triclinic Pd4Cu5Sb [P-1] was studied in r2SCAN, where its calculated electronic band gap equals 0.0 eV.
Within r2SCAN+rVV10, trigonal Ba2Cd6In [P-3m1] is found to have a calculated electronic band gap of 0.0 eV.
perovskite GdCrO3 was studied in HSE06, where its calculated electronic band gap equals 4.4 eV. When it is measured, the band gap is 3.21 eV (powder, UV-Vis diffuse reflectance).
Within LDA, trigonal Ti3NbIn2N2 [P3m1] is found to have a calculated electronic band gap of 0.0 eV.
orthorhombic SrGaP [Pnma] was studied in r2SCAN, where its calculated electronic band gap equals 0.0 eV.
monoclinic Ag2CdGeSe2S2 [C2] was studied in HSE06, where its calculated electronic band gap equals 1.3 eV.
Within DD-r2SCANH with spin-orbit coupling, HfSi2O6 [C2/c] is found to have a calculated electronic band gap of 8.4 eV.
Within HSE06, rhombohedral NaInS2 [R-3m] is found to have a calculated electronic band gap of 2.8 eV. In the lab, NaInS2 (R-3m) shows a band gap of 2.3 eV.